Calculated properties

| crystal | space group | system | experimental value | theory | remark | result |
|---|---|---|---|---|---|---|
| NaLaTi2O6 | #123 | -1% biaxial strain in the (100) plane | - | DFT (r2SCAN) | - | cell volume per atom 12 A^3/atom |
| Ga2CrTeO8 | #65 | - | - | LAK | - | highest spin magnetic moment among all atomic sites 2.171 Bohr magnetons |
| Zn4Hg3Se3Te4 | #160 | - | - | Stillinger-Weber (force field) | - | C44 17.86 GPa; isotropic Poisson ratio (VRH) 0.348; speed of sound (longitudinal, polycrystalline) 3.378 km s⁻¹; transverse sound velocity vt of the polycrystalline aggregate 1.632 km s⁻¹; Debye temperature (elastic) 180.4 K |
| CdS | #186 | - | CdS (F-43m): volume 24.81 Å³/atom (diffraction) | PET-OMat-S+D3(BJ) (machine-learned potential) | - | cell volume per atom 25 A^3/atom |
| VAg3 | I4/mmm | - | - | DFT (r2SCAN) | not the ground state | cell volume per atom 17 A^3/atom |
| Ir3Pt2Ni | #12 | - | - | DFT-PBEsol | - | cell volume per atom 14 A^3/atom |
| La2Hf2O5Se2 | I4/mmm | - | - | B3PW91 | - | computed Eg (direct) 3.243 eV; median photon energy hν for optical transitions 8.064 eV |
| Pd5In2 | #66 | - | - | DFT (LDA) | - | near-Fermi-level density of states (DOS, window half-width ≈ 0.4 eV) 0.399 states/eV per atom |